Task: estimate the SevenNet-l3i5 (machine-learned potential) result for Zr2Hf2CN2 (space group R3m) (+1.5% isotropic strain within the (0001) plane).
Answer: mean atomic volume 14.4 Å^3/atom

Task: estimate the rev-vdW-DF2 result for paraelectric SbSI (uniaxially strained by -1.2% along [010]) (remark: doubtful).
Answer: reciprocal of the direction-averaged inverse hole effective mass 0.562 m₀

Q: What does DFT-LDA give for AlSb (space group F-43m) (-3.6% isotropic strain within the (001) plane)?
A: The frequency of the lowest Γ-point optical mode (negative values denote imaginary frequencies) is 325.0 1/cm.

Task: estimate the DFT (PBE) result for Al4As3Sb (space group R3m) (-2% biaxial strain in the (0001) plane).
Answer: total energy per atom referenced to zero strain 9.021 meV per atom and avg. in-plane stress (+ = tension) -2.926 GPa

Q: What does DFT (PBEsol) give for Pt3Ni5Si4 (space group P3m1)?
A: The calculated E_gap is 0.00 eV.

Q: What does PET-OMat-S (machine-learned potential) give for HgZnS2 (space group P3m1)?
A: The G_Hill is 22.87 GPa, the VRH-averaged elastic modulus E is 60.55 GPa, the single-crystal elastic constant C11 is 83.62 GPa, the single-crystal elastic constant C12 is 42.68 GPa, the single-crystal elastic constant C13 is 38.28 GPa and the single-crystal elastic constant C33 is 112.4 GPa.

Q: What does DFT-LDA give for a freestanding sheet of Ge2SeTe (uniaxial strain of -2% in the sheet plane, transverse to the shortest primitive vector)?
A: The me* is 0.15 m₀.

Experimentally, Fe (Im-3m) has a bulk modulus of 170 GPa (isothermal).
Q: What does DFT-LDA give for α-Fe?
A: The bulk modulus K is 259 GPa.

Q: What does DFT (PBEsol) give for In2SbCl (space group Pmn2_1) (uniaxially strained by +2% along [010])?
A: The total energy per atom referenced to zero strain is 1.384 meV per atom and the longitudinal stress in uniaxial tension (+) or compression (−) is 0.767 GPa.

Q: What does DFT (PBE) give for CoCuAl (space group Imma)?
A: The electronic density of states near the Fermi level (within about 0.2 eV) is 0.553 states/eV per atom, the near-EF spin polarization is -22.09 % and the largest local spin magnetic moment μ_spin is 0.972 μB.

Experiment gives GaCuSe2 (I-42d) a formation enthalpy of -316.6 kJ/mol.
Q: What does DFT (PBEsol) give for GaCuSe2 (space group P3m1)?
A: The heat of formation is -0.37 eV per atom.

Q: What does DFT (PBEsol) give for Ta2AgLiO6 (space group R32) (+3% (0001) biaxial strain, out-of-plane dimension fixed) (remark: doubtful)?
A: The reciprocal of the direction-averaged inverse hole effective mass is 2.005 m₀.

In the lab, ZnS (sphalerite, F-43m) shows a band gap of 3.6 eV.
Task: estimate the HSE06@PBE result for ZnS (space group P6422).
Answer: calculated direct gap Eg,dir 2.897 eV

Task: estimate the DFT (r2SCAN) result for NiCoSb6 (space group C2/m) (+2% isotropic strain within the (001) plane) (remark: doubtful).
Answer: electronic density of states near the Fermi level (within about 0.4 eV) 0.402 states/eV per atom

Task: estimate the rigid-ion Morse (force field) result for Ti2BaSrO6 (space group P4/mmm) (+2% (001) biaxial strain, out-of-plane dimension fixed).
Answer: total energy per atom referenced to zero strain 10.73 meV per atom and avg. in-plane stress (+ = tension) 6.527 GPa

When Sb (Pm-3m) at ambient pressure is measured, the volume is 31.55 Å³/atom (diffraction).
Q: What does DFT (PBEsol) give for Sb (space group Pm-3m) (at 2 GPa)?
A: The mean atomic volume is 27.9 Å^3/atom.

Q: What does DFT (r2SCAN) give for HfZrTi2Si2Ge2 (space group Pm) (-3% biaxial strain in the (100) plane, other dimensions held)?
A: The ⟨dNN⟩ is 2.512 angstrom, the smallest first-neighbour distance of titanium is 2.523 angstrom and the longest Ti bond length in the first coordination shell is 2.860 angstrom.

Q: What does DFT (PBEsol) give for Ni4Co2FeMn (space group Pmm2) (under uniaxial strain of +3.6% in the [001] direction, other dimensions fixed)?
A: The electronic density of states near the Fermi level (within about 0.2 eV) is 0.956 states/eV per atom, the near-EF spin polarization is -24.31 %, the largest local spin magnetic moment μ_spin is 3.050 μB, the total energy per atom referenced to zero strain is 11.14 meV per atom and the longitudinal stress in uniaxial tension (+) or compression (−) is 9.291 GPa.

Task: estimate the r2SCAN+D3(BJ)-ATM result for SiSn (space group Pmm2).
Answer: mean atomic volume 26.8 Å^3/atom

Q: What does PBE+SOC give for a freestanding sheet of HfSe2?
A: The ionization potential is 5.23 eV.

Experimentally, Ga3Sc (Pm-3m) has a volume of 17.17 Å³/atom (diffraction).
Q: What does DFT (PBE) give for AuCu3-type Ga3Sc?
A: The mean atomic volume is 17.6 Å^3/atom.

Q: What does DFT-LDA give for V2WHfO8 (space group Cmmm) (opposite spins on successive (110) layers)?
A: The magnetic moment per atom is 0.00 μ_B/atom.

Task: estimate the optB88-vdW result for IrRhCo2 (space group Cm).
Answer: magnetic moment per atom 0.56 μ_B/atom

Q: What does PET-OMAD-S+D3(BJ) (machine-learned potential) give for In4Te2SeS (space group P3m1) (P3m1 order with 0% unlike pairs)?
A: The energy relative to the P3m1 ordering with 25% unlike pairs is -1.012 meV per atom.